DFT results

crystal, symmetry, case, theory, remark, result, measured
Al3Ga4As7, Imm2, -, DFT-LDA, -, calculated widest gap near the Fermi level 0.826 eV; calculated gap between filled and empty levels 0.826 eV, -
HfGeO4, P2_12_12, -, HSE06 hybrid DFT, -, calculated widest gap near the Fermi level 4.956 eV; calculated gap between filled and empty levels 4.956 eV, -
Zn2HgSe2Te, P3m1, "Fe on the Zn site (next to 4 Se), 1 of 8 replaced", HSE06 hybrid DFT, doubtful, calculated widest gap near the Fermi level 0.982 eV, -
V2Ba2O7, C2/m, "K on the Ba site, 1 of 6 replaced", r2SCAN+rVV10, -, calculated widest gap near the Fermi level 3.416 eV; calculated gap between filled and empty levels 0.000 eV, "undoped V2Ba2O7 (P-1): band gap 3.09 eV (powder, UV-visible absorption edge)"
Cu3PS2Se2, Pmn2_1, "I on the Se site (site 1 of 2), 1 of 8 replaced", HSE06 hybrid DFT, -, calculated widest gap near the Fermi level 0.791 eV; calculated gap between filled and empty levels 0.791 eV; net spin moment of the cell 1 μB; largest spin moment on one atom 0.230 μB, -
Tl2SeBr6, I4/m, "neutral Se vacancy, supercell of 36 atoms", HSE06 hybrid DFT, -, calculated widest gap near the Fermi level 1.919 eV; calculated gap between filled and empty levels 1.919 eV, -
Cs3RbS2, P-4m2, -, vdW-DF, -, calculated widest gap near the Fermi level 1.811 eV; calculated gap between filled and empty levels 1.811 eV, -
Zn4B6O13, I-43m, -, sX-LDA, -, calculated widest gap near the Fermi level 5.340 eV; calculated gap between filled and empty levels 5.340 eV, band gap 5.71 eV (UV cutoff edge in transmission)
Sr3SiO5, I4/mcm, "Ba on the Sr site (8-fold site), 1 of 12 replaced", HSE06 hybrid DFT, -, calculated widest gap near the Fermi level 5.270 eV; calculated gap between filled and empty levels 5.270 eV, -
YLiB4H16, P-42m, -, HSE06+D3(BJ), -, calculated widest gap near the Fermi level 6.930 eV; calculated gap between filled and empty levels 6.930 eV, -
Sn5O6, P2_1/c, -, HSE06 hybrid DFT, -, calculated widest gap near the Fermi level 2.118 eV; calculated gap between filled and empty levels 2.118 eV, -
Cd3HgZn2S6, P3m1, "Te substituting for S (site 5 of 6), 1 in 18", DFT (PBEsol), -, calculated widest gap near the Fermi level 0.716 eV; calculated gap between filled and empty levels 0.716 eV, -